Simulation summary

Measurements on MgS (Fm-3m) find a volume of 17.61 Å³/atom (diffraction).
Task: estimate the PBE+D3 result for rock-salt MgS (Fm3̄m, no. 225).
Answer: average volume per atom 17.5 A^3/atom

Q: What does PBEsol give for Pt₃PdSiGe₃ (Pm, no. 6) (constrained to the Pt₃NiSiGe₃ lattice)?
A: The average distance from each atom to its closest neighbor is 2.444 Å and the mean distance between the palladium site and the 10 closest atoms is 2.682 Å.

When Si3N4 (cubic spinel, Fd-3m) is measured, the band gap is 4.8 eV (powder, soft X-ray absorption and emission spectroscopy).
Q: What does HSE06 give for beta-Si3N4 (P63/m)?
A: The calculated minimum direct energy gap is 5.949 eV.

Q: What does rev-vdW-DF2 give for GaB₃N₂P₂ (P6̄m2, no. 187)?
A: The crystallographic density Dx is 2.888 g/cm3, the average distance from each atom to its closest neighbor is 1.782 Å, the cell length a is 3.086 Å, the c-axis lattice parameter is 13.39 Å and the mean distance between the gallium site and the 3 closest atoms is 1.782 Å.

Q: What does SevenNet-0 (machine-learned potential) give for AlNiCu (P3m1) (remark: without LO-TO splitting)?
A: The maximum zone-center phonon frequency (no LO-TO splitting) is 406 1/cm.

Task: estimate the PET-MAD-S 1.6 (machine-learned potential) result for GaAlN2 (R-3m) (-1% biaxial strain in the (0001) plane).
Answer: average volume per atom 8.6 A^3/atom

Q: What does PBE+D3(BJ) give for the zirconium vanadium sulfide ZrVS₄ (P3̄m1, no. 164)?
A: The average volume per atom is 19.0 A^3/atom.

Task: estimate the HSE06@PBE result for the lithium tin carbide Li₃SnC₂ (Imm2, no. 44).
Answer: calculated electronic band gap 0.80 eV

Measurements on unstrained VFe (Pm-3m) find a volume of 12.32 Å³/atom (diffraction).
Q: What does PBEsol give for B2 VFe (ε_biax = -1.5% in the (001) plane)?
A: The average volume per atom is 11.3 A^3/atom.

Q: What does PBE give for the indium silver oxide InAgO (Cmme, no. 67)?
A: The average volume per atom is 20.8 A^3/atom.

Q: What does LDA give for a sheet of Si₃H (-2% in-plane biaxial strain)?
A: The lowest optical phonon frequency at Γ (imaginary shown as negative) is 66.88 1/cm.

When unstrained LaCo2P2 (I4/mmm) is measured, the band gap is 0 eV (a metal, no gap).
Task: estimate the PBEsol result for ThCr2Si2-type LaCo₂P₂ (ε_biax = +2% in the (110) plane).
Answer: calculated electronic band gap 0.00 eV

Task: estimate the HSE06@PBE result for SnGeSi₂O₈ (Imm2, no. 44).
Answer: calculated minimum direct energy gap 4.474 eV

Q: What does PBE give for hcp Mg (P6₃/mmc, no. 194) (ε_biax = -2.4% in the (112̄0) plane) (remark: doubtful)?
A: The elastic strain energy is 6.750 meV/atom.

Task: estimate the PBEsol result for GeSiO₄ (P2, no. 3) (under uniaxial strain of -1.5% in the [001] direction, other dimensions fixed).
Answer: me* 0.50 m0

Q: What does PBEsol give for the barium zirconium titanium oxide Ba₃ZrTi₂O₉ (P4mm, no. 99) (+2.25% biaxial strain parallel to (001), zero out-of-plane strain)?
A: The average distance from each atom to its closest neighbor is 2.173 Å, the shortest O nearest-neighbour distance is 1.877 Å and the longest O–neighbour distance in the first coordination sphere is 2.081 Å.

Q: What does PBEsol give for the cobalt palladium boride Co₃PdB₂ (Fmm2, no. 42) (NM calculation)?
A: The calculated electronic band gap is 0.00 eV.

Q: What does PBEsol give for the barium aluminum hafnium oxide BaAl₂HfO₆ (P4/mmm, no. 123) (under an applied pressure of 1.5 GPa)?
A: The calculated minimum direct energy gap is 2.512 eV.

Q: What does PET-OMat-S (machine-learned potential) give for the potassium lithium tin nitride KLiSnN₂ (P4̄m2, no. 115) (ε_biax = -0.5% in the (100) plane)?
A: The elastic strain energy is 0.299 meV/atom and the avg. in-plane stress (+ = tension) is -0.554 GPa.

Q: What does GLLB-SC give for the lead tin titanium oxide Pb₂SnTiO₆ (R3m, no. 160) (ε_biax = -1% in the (0001) plane)?
A: The calculated electronic band gap is 4.29 eV.

Measurements on unstrained Ge2As2Te5 (trigonal, P-3m1) find a = 4.084, c = 17.01 Å and a density of 6.3 g/cm³ (X-ray density).
Q: What does rev-vdW-DF2 give for Ge₂As₂Te₅ (P3̄m1, no. 164) (+0.5% [112̄0] uniaxial strain)?
A: The cell length a is 4.156 Å, the c-axis lattice parameter is 16.60 Å, the crystallographic density Dx is 6.223 g/cm3, the average distance from each atom to its closest neighbor is 2.915 Å, the shortest Ge nearest-neighbour distance is 2.954 Å and the longest Ge–neighbour distance in the first coordination sphere is 2.987 Å.

Q: What does PBE+D3(BJ) give for the tantalum tin sulfide TaSnS₄ (P6̄m2, no. 187)?
A: The crystallographic density Dx is 5.832 g/cm3, the average distance from each atom to its closest neighbor is 2.535 Å, the cell length a is 3.431 Å, the c-axis lattice parameter is 11.95 Å and the mean distance between the tantalum site and the 6 closest atoms is 2.501 Å.

Task: estimate the PBE result for a sheet of chromium telluride CrTe₂ (-0.8% uniaxial strain along the shortest lattice vector).
Answer: work function 5.02 eV

Task: estimate the LDA result for 4H-Cu (P63/mmc).
Answer: near-Fermi-level density of states (DOS, window half-width ≈ 0.2 eV) 0.307 states/eV per atom and ⟨vF⟩ 9.805 10⁵ m/s

Experimentally, RuAl (Pm-3m) has a bulk modulus of 208 GPa (polycrystal, experimental column of Table 8).
Task: estimate the PBE result for B2 RuAl (Pm-3m).
Answer: bulk modulus B0 202 GPa

Q: What does MACE-MPA-0 (machine-learned potential) give for the titanium aluminum oxide TiAl₃O₆ (R3, no. 146)?
A: The heat of formation is -3.07 eV/atom.

Task: estimate the PET-MAD-S 1.6 (machine-learned potential) result for the calcium lead fluoride CaPbF₄ (P4/mmm, no. 123).
Answer: lowest optical phonon frequency at Γ (imaginary shown as negative) 98.96 1/cm

Task: estimate the PET-OMat-S (machine-learned potential) result for Zn₂Cd₃S₄Te (I4̄m2, no. 119).
Answer: average volume per atom 25.4 A^3/atom

Q: What does HSE06@PBE give for SnSi5C6 (P3m1)?
A: The calculated electronic band gap is 1.64 eV.

Q: What does PBEsol give for NbGe₂Sb (R3m, no. 160) (constrained to the VGe₂Sb lattice)?
A: The average distance from each atom to its closest neighbor is 2.599 Å and the mean distance between the niobium site and the 7 closest atoms is 2.722 Å.

In the lab, CuO (C2/c) shows a volume of 10.13 Å³/atom (diffraction).
Q: What does PBE give for rock-salt CuO?
A: The average volume per atom is 9.6 A^3/atom.

Task: estimate the PBE result for the tantalum hafnium carbide Ta₃Hf₂C₅ (C2/m, no. 12).
Answer: average volume per atom 11.7 A^3/atom